Simulation summary

When the CoCu3 (001) surface in Cmcm (d_slab = 7.0 Å) is calculated with MEAM (force field), the surface energy γ is 1.49 J/m².
We ran DFT-PBEsol on an O_{i}^{0} center in Hf2Zr3NbN6 in P2/m (24-atom supercell, elemental reference states) and found that its energy of formation is -0.13 eV.
We ran DFT-r2SCAN on Al4AsSb3 in Amm2 and found that its lattice parameter a is 4.285 Å, its b-axis length is 8.571 Å and its unit cell dimension c is 12.11 Å.
When the (010) surface of M'-YTaO4 in P2/c (11.1 Å film) is calculated with DFT-PBE, the computed direct band gap is 4.226 eV. When bulk YTaO4 (C2/c) is measured, the optical gap is 5.0 eV (single crystal, absorption edge from Tauc plots of polarized transmittance).
When the phi-AgIn2 (101) surface (d_slab = 13.4 Å) is calculated with DFT-r2SCAN, the vacuum work function is 4.10 eV.
When the (10-10) surface of hexagonal Li3P in P63/mmc (14.6 Å film) is calculated with DFT-PBEsol, the ionisation energy is 3.86 eV.
We ran DFT-PBEsol on the CoCuSi2 (010) surface in Pmc21 (d_slab = 5.6 Å) and found that its DOS within ~0.2 eV of EF is 0.642 states/eV per atom.
When a Va_{Se}^{0} center in germanium(IV) selenide in P-3m1 (supercell size: 27 atoms, chemical potential limit: Se-rich) is calculated with DFT-PBE (remark: doubtful: it includes the strain energy of another functional's geometry), the energy of formation is 0.07 eV.
When a W_{Mo}^{0} center in MoWS4 in P-6m2 (biaxially strained by +1.6% in the (0001) plane, supercell of 24 atoms, pure-element chemical potentials) is calculated with DFT (LDA) (remark: doubtful: it includes the strain energy of another functional's geometry), the energy of formation is 0.24 eV.
When the (11-20) surface of InAl2AsSb2 in P3m1 (6.6 Å film) is calculated with DFT (LDA) (remark: doubtful: it includes the strain energy of another functional's geometry), the surface energy γ is 0.67 J/m².
When TiTaRu2 in Fm-3m is calculated with DFT-PBEsol, the lattice parameter a is 6.189 Å, the density is 12.07 g cm⁻³, the mean NN distance is 2.680 Å and the shortest nearest-neighbor distance is 2.680 Å.
We ran PBE+D3 on a F_{i}^{0} center in InGaAlSb3 in P3m1 (24-atom supercell, elemental reference states) (remark: doubtful: it includes the strain energy of another functional's geometry) and found that its energy of formation is -2.59 eV.
When TaNb3N4 in Pmm2 is calculated with DFT (LDA), the DOS within ~0.4 eV of EF is 0.200 states/eV per atom.
When ScAlN2 in P3m1 is calculated with DFT-PBE, the atomic volume is 12.5 Å³ per atom.
We ran LAK on BaSrHf2O6 in I-42m (remark: doubtful: it includes the strain energy of another functional's geometry) and found that its heat of formation is -3.73 eV atom⁻¹.
We ran DFT-PBEsol on the (010) surface of NaBiS2 in Fdd2 (11.6 Å film) and found that its E_vac − E_CBM is 4.05 eV.
We ran DFT-PBEsol on a (001) slab of cobalt monoaluminide (~12 Å thick, indexed on the ordered crystal's axes, outermost Al replaced by Si) and found that its DOS within ~0.2 eV of EF is 0.824 states/eV per atom, its spin polarization near the Fermi level is -21.45 % and its maximum local spin moment is 0.458 μ_B.
We ran SevenNet-l3i5+D3(BJ) (machine-learned potential) on a Va_{O}^{0} center (site 3 of 3) in TiSi2O6 in C2 (36-atom supercell, elemental reference states) and found that its energy of formation is 5.63 eV.
We ran DFT-r2SCAN on Bi2P2S3 in C2/m (remark: doubtful: the cells may differ in a second way, such as a distortion that only some of them made, so their differences needn't come from the stated change) and found that its DOS within ~0.4 eV of EF is 0.265 states/eV per atom.
When the epsilon-dititanium nitride (100) surface in P42/mnm (d_slab = 12.4 Å) is calculated with DFT-PBE, the mean NN distance is 2.058 Å, the slab thickness between the outermost nuclei is 11.38 Å and the shortest nearest-neighbor distance is 1.977 Å.
When Ta4NbVN6 in P-6 is calculated with PET-OMAD-S (machine-learned potential), the bulk modulus is 288 GPa.
When a neutral Na vacancy in NaAg2 in Fd-3m (24-atom cell, Ag-rich) is calculated with PET-OMat-S (machine-learned potential), the energy of formation is 0.60 eV.
We ran rev-vdW-DF2 on a Se_{Te} center (3-fold site) in rhombohedral antimony tritelluride (substitution level 1/21) and found that its substitution energy E_sub is -0.15 eV.
When the In2GaAl2Sb5 (100) surface in Imm2 (d_slab = 4.5 Å) is calculated with DFT-PBEsol, the E_vac − E_CBM is 3.63 eV.